[r2SCAN] Ga₂Se₂Te, 2D slab, in the Sb₂Se₂Te lattice: average distance from each atom to its closest neighbor = 2.721 Å, out-of-plane distance between the outermost atoms = 5.880 Å, average Ga-site bond length (6 nearest neighbors) = 2.808 Å
[PBE] VPd₂Pb (space group Fm3̄m, no. 225), in the VNi₂Pb lattice: D(E) averaged from about 0.2 eV below to about 0.2 eV above EF = 0.984 states/eV per atom, ⟨vF⟩ = 2.531 10⁵ m/s, spin polarisation near the Fermi level = 50.49 %, maximum local spin moment = 1.834 μB
[PBEsol] BeNi (space group Pm-3m), -0.8% biaxial strain in the (001) plane: min. optical phonon freq. at Γ (imag. as negative) = 501.7 1/cm
[PBE] Li4In3GaSe8 (space group R3m): a = 8.367 Å, lattice parameter c = 20.84 Å, density = 4.234 g/cm³, average distance from each atom to its closest neighbor = 2.491 Å, distance from gallium to the closest atom in its first coordination shell = 2.328 Å, d_max from Ga to its first coordination shell = 2.573 Å
[PBE0@PBE] MgZn₅O₆ (space group P31m, no. 157), (101̄0) biaxial strain, ε∥ = +2%, ε⊥ = 0: computed VBM–CBM gap = 3.44 eV
[PBEsol+U] ZrGeO₄ (space group P2/c, no. 13): CBM effective mass = 1.57 m_0
[optB88-vdW] ReSTe (space group R3m, no. 160): min. optical phonon freq. at Γ (imag. as negative) = 112.1 1/cm
[PET-OMat-S (machine-learned potential)] CsCl-type TaMo: formation enthalpy = -0.18 eV per atom
[r2SCAN] wurtzite AlAs (space group P63mc): compression modulus = 76 GPa; vs measured: AlAs (zincblende, F-43m): bulk modulus = 74 GPa
[r2SCAN+rVV10] Sc₅Y₂N₇ (space group C2/m, no. 12) (remark: doubtful): CBM effective mass = 0.22 m_0
[PBE] ZrNb₃Si₄ (space group Pm, no. 6): average Nb-site bond length (7 nearest neighbors) = 2.682 Å
[PBEsol] Zr₂GeSiO₈ (space group Cmm2, no. 35): computed VBM–CBM gap = 2.53 eV
[PBEsol] In₆ScBN₈ (space group P4̄2m, no. 111): average volume per atom = 13.7 Å3/atom
[PBEsol] B₄As₃Sb (space group Cm, no. 8), -2% equibiaxial strain in (001): a = 11.24 Å, unit-cell edge length b = 3.390 Å, lattice parameter c = 6.044 Å, density = 5.695 g/cm³, average distance from each atom to its closest neighbor = 2.060 Å, distance from boron to the closest atom in its first coordination shell = 2.026 Å
[optB88-vdW] Ir₄Mn₃Al (space group Im3̄m, no. 229): magnetic moment = 1.49 μB/atom
[HSE03] Mo₄GaSe₈ (space group F4̄3m, no. 216), +1.6% equibiaxial strain in (001): maximum local spin moment = 0.255 μB
[HSE06@PBE] BaSnN₂C₂S₂Cl₂ (space group Pm, no. 6), +0.8% equibiaxial strain in (001) (remark: doubtful: the step to a band edge, which was taken from another method's bands, may not hold here): computed VBM–CBM gap = 3.42 eV
[HSEsol] InGa₃N₄ (space group P3m1, no. 156), in the InAl₃N₄ lattice: computed min. direct gap = 1.982 eV; vs measured: InGa3N4 (alloy, P63mc): band gap = 2.55 eV (film, 105 nm, 295 K, optical transmission)
[HSE06] GeBiSbTe₄, 2D slab (remark: doubtful): CBM depth below vacuum = 4.92 eV
[rSCAN] KSrVO4 (space group Pnma), -3% biaxial strain in the (100) plane: hole conductivity effective mass (directional harmonic mean) = 2.064 m_0
[PBE] MnAs₂O₆ (space group P3̄1m, no. 162), uniaxial strain ε = -0.8% along [112̄0]: lattice parameter c = 4.747 Å, density = 5.118 g/cm³, average distance from each atom to its closest neighbor = 1.902 Å, distance from arsenic to the closest atom in its first coordination shell = 1.861 Å, d_max from As to its first coordination shell = 1.869 Å, average lateral strain = 0.250 %; vs measured: unstrained MnAs2O6 (P-31m): a = 4.796, c = 4.692 Å (neutron powder diffraction)
[PBE] WMo₆ (space group R3̄, no. 148), -2% equibiaxial strain in (0001): D(E) averaged from about 0.2 eV below to about 0.2 eV above EF = 0.590 states/eV per atom
[LDA] Cd6ZnS7 (space group I-4m2), -3% biaxial strain in the (110) plane: strain perpendicular to the (110) plane = 4.309 %
[revPBE] LaAgO3 (space group R-3c), started as R3c: structural energy difference relative to the R3̄c form = 0.00 meV atom⁻¹